{"compound": "Na₃SiBO₅", "space_group": "Cm", "method": "a learned potential, which relaxed it where DFT didn't", "volume, as a learned potential alone relaxes it [Å³ per atom]": 12.74, "formation energy, as a learned potential alone relaxes it [eV per atom]": -2.532, "energy above rivals, as a learned potential alone relaxes it [meV per atom]": 93}
{"compound": "dicopper sulfide", "space_group": "P-1", "method": "DFT (r2SCAN)", "density [g/cm³]": 5.42, "energy above competing phases [meV/atom]": 41, "cohesive energy [eV/atom]": 3.76, "experiment": "Cu2S (phase not stated): density 5.6 g/cm³ (293 to 298 K), cohesive energy 3.55 eV per atom (heats of formation)"}
{"compound": "VPd2", "space_group": "Immm", "system": "no spin", "method": "DFT (r2SCAN)", "formation energy [eV per atom]": -0.27}
{"compound": "kyawthuite (bismuth antimonate)", "method": "PBEsol, harmonic", "lowest optical phonon at Γ (negative if imaginary) by PBEsol [cm⁻¹]": 56, "highest phonon at Γ without the LO shift by PBEsol [cm⁻¹]": 734, "lowest phonon among the waves that double the cell (negative if imaginary) by PBEsol [cm⁻¹]": 32, "most imaginary phonon (negative, or 0 if there is none) by PBEsol [cm⁻¹]": 0, "top of the phonon spectrum by PBEsol [cm⁻¹]": 746, "mean phonon frequency by PBEsol [cm⁻¹]": 337, "experiment": "highest zone-centre phonon 783 cm⁻¹ (powder, Raman)"}
{"compound": "tr6-calcium digermanide", "method": "DFT (r2SCAN)", "volume [Å³ per atom]": 23.4}
{"compound": "barium holmium gold oxide (Ba₂HoAuO₆)", "space_group": "Fm-3m", "method": "DFT (PBE)", "remark": "4f moments left out", "magnetic moment [μB per atom]": 0.00}
{"compound": "cesium silver selenide (CsAg₃Se₂)", "space_group": "C2/m", "method": "hybrid DFT (HSE06)", "calculated least direct gap [eV]": 1.28}
{"compound": "dilithium oxalate", "space_group": "P2₁/c", "method": "hybrid DFT (HSE06)", "calculated least direct gap [eV]": 5.30, "density [g/cm³]": 2.22, "energy above competing phases [meV/atom]": 82}
{"compound": "potassium copper sulfide (KCuS)", "space_group": "Pnma", "method": "DFT (r2SCAN)", "formation energy [eV per atom]": -0.87}
{"compound": "CaCo2MnO6", "space_group": "P-6c2", "method": "DFT (r2SCAN)", "magnetic moment [μB per atom]": 0.30}
{"compound": "mercury palladium fluoride (HgPdF₄)", "space_group": "P2₁/c", "method": "DFT (r2SCAN)", "density [g/cm³]": 7.61, "energy above competing phases [meV/atom]": 13, "cohesive energy [eV/atom]": 2.85}
{"compound": "potassium bromide (KBr₂)", "space_group": "I4/mmm", "method": "hybrid DFT (HSE06)", "calculated least direct gap [eV]": 2.66}
{"compound": "titanium ruthenium boride (TiRu₇B)", "space_group": "Pmma", "system": "NSP calculation", "method": "DFT (r2SCAN)", "formation energy [eV per atom]": -0.09}
{"compound": "lithium yttrium zirconium oxide (LiYZrO₄)", "space_group": "Pbcm", "method": "DFT (r2SCAN)", "magnetic moment [μB per atom]": 0.00}
{"compound": "cerium nickel silicide (CeNi₅Si₃)", "space_group": "Cmcm", "method": "DFT (r2SCAN)", "volume [Å³ per atom]": 13.7}
{"compound": "lutetium actinium oxide (LuAcO₃)", "space_group": "R-3c", "method": "hybrid DFT (HSE06)", "volume [Å³ per atom]": 15.4}
{"compound": "rubidium nickel fluoride (RbNiF₄)", "space_group": "Pmma", "method": "r2SCAN+U", "largest atomic moment [μB]": 0.89, "magnetisation [T]": 0.00, "lead of parallel spins over the best other order [meV per magnetic atom]": -20}
{"compound": "chromium rhenium boride (CrReB)", "space_group": "Ima2", "method": "DFT (r2SCAN)", "density [g/cm³]": 13.15, "energy above competing phases [meV/atom]": 15, "cohesive energy [eV/atom]": 6.01, "states at Fermi level [per eV per atom]": 0.78}
{"compound": "Ba2AcBiO6", "space_group": "Fm-3m", "method": "DFT (r2SCAN)", "formation energy [eV per atom]": -2.50}
{"compound": "Cs₂TlSbI₆", "space_group": "C2/m", "method": "DFT (r2SCAN)", "magnetic moment [μB per atom]": 0.00}
{"compound": "Cs3MnFe2O6", "space_group": "I-42d", "method": "r2SCAN+U", "largest atomic moment [μB]": 3.69, "magnetisation [T]": 0.00, "lead of parallel spins over the best other order [meV per magnetic atom]": -207}
{"compound": "titanium tantalum cobalt silicide (Ti₂TaCo₂Si₃)", "space_group": "Cmcm", "method": "DFT (PBE)", "volume [Å³ per atom]": 13.7}
{"compound": "LiZr5Ga3", "space_group": "P63/mcm", "method": "DFT (r2SCAN)", "formation energy [eV per atom]": -0.48}
{"compound": "cerium nickel arsenide (CeNiAs)", "space_group": "P-6m2", "method": "DFT (PBEsol)", "energy to lift an f electron into the empty bands, in the Hubbard-I limit [eV]": 1.4}
{"compound": "ScSiB", "space_group": "Imma", "method": "DFT (r2SCAN)", "volume [Å³ per atom]": 12.9}
{"compound": "metaboric acid", "space_group": "P2₁", "method": "r2SCAN+rVV10", "formation energy [eV per atom]": -1.91, "experiment": "HBO2 (phase not stated): formation enthalpy -794.25 kJ/mol (298.15 K)"}
{"compound": "Cs3NiSiO5", "space_group": "P21/m", "method": "r2SCAN+U", "volume [Å³ per atom]": 22.1}
{"compound": "ZnInSnN3", "space_group": "C222", "method": "hybrid DFT (HSE06)", "calculated least direct gap [eV]": 0.89}
{"compound": "yttrium indium nitride (Y₃InN₄)", "space_group": "Pm-3m", "method": "DFT (r2SCAN)", "magnetic moment [μB per atom]": 0.00}
{"compound": "lithium thallium gallium fluoride (LiTl₂GaF₆)", "space_group": "Fm-3m", "system": "compare: mixture", "method": "DFT (PBEsol)", "volume in PBEsol [Å³ per atom]": 13.74, "formation energy in PBEsol [eV per atom]": -2.370}
{"compound": "K2RuNbO6", "space_group": "R-3", "method": "DFT (r2SCAN)", "magnetic moment [μB per atom]": 0.00}
{"compound": "CdFeF4", "space_group": "I41md", "method": "r2SCAN+U", "magnetic moment [μB per atom]": 0.00}